First-principles data

Task: estimate the HSE03+SOC result for ordered Cd0.6Hg0.4S (#119).
Answer: calculated Eg^dir 1.168 eV

Task: estimate the HSE06 result for Sn5SSe2Te2 (#166) (at the lattice parameters of Pb5SSe2Te2).
Answer: calculated Eg^dir 0.209 eV

Task: estimate the PBEsol result for thortveitite (scandium disilicate) (#12) (ε_biax = +2.4% in the (001) plane, all other strains zero).
Answer: calculated Eg^dir 4.390 eV

Task: estimate the HLE17 result for GaAl2N3 (#139) (at a pressure of 5 GPa).
Answer: calculated Eg^dir 4.038 eV
Measurements on GaAl2N3 (alloy, P63mc) find a band gap of 4.87 eV (film, optical transmittance and reflectance).

Task: estimate the LDA result for InGa2BP4 (#6) (at the lattice parameters of InGa2BAs4).
Answer: calculated Eg^dir 0.220 eV

Q: What does HSE06 give for SrCaHgF6 (#44)?
A: The calculated Eg^dir is 5.072 eV.

Task: estimate the GLLB-SC result for stannite silver zinc tin sulfide (-1% (110) biaxial strain).
Answer: calculated Eg^dir 1.266 eV

Q: What does LDA (VWN) give for MgBi2Te4 (#166) (under +2.4% shear between [0001] and [1-100])?
A: The calculated Eg^dir is 0.610 eV.

Q: What does r2SCAN give for NaGaSeTe (#24)?
A: The calculated Eg^dir is 2.187 eV.

Q: What does HSE12 give for B3AlP3As (Amm2) (at 1.5 GPa)?
A: The calculated Eg^dir is 1.069 eV.

Task: estimate the r2SCAN result for B2 cesium bromide.
Answer: calculated Eg^dir 5.175 eV
When CsBr (Pm-3m) is measured, the band gap is 7.3 eV (CsCl type, mostly low-temperature values).

Q: What does PBE0 give for BaLa2TiO6 (#146)?
A: The calculated Eg^dir is 5.911 eV.

Q: What does HSE06 give for MgCdZn2Te4 (#115)?
A: The calculated Eg^dir is 2.096 eV.

Q: What does HSE06 give for RbLiSe (#129) (at the lattice parameters of KLiSe)?
A: The calculated Eg^dir is 3.917 eV.

Q: What does AM05+U give for HfSn2O6 (#162) (at the lattice parameters of HfPt2O6)?
A: The calculated Eg^dir is 3.465 eV.

Q: What does TASK give for KHBr2 (#166) (-3.6% axial strain along [1-100] at fixed cross-section)?
A: The calculated Eg^dir is 7.322 eV.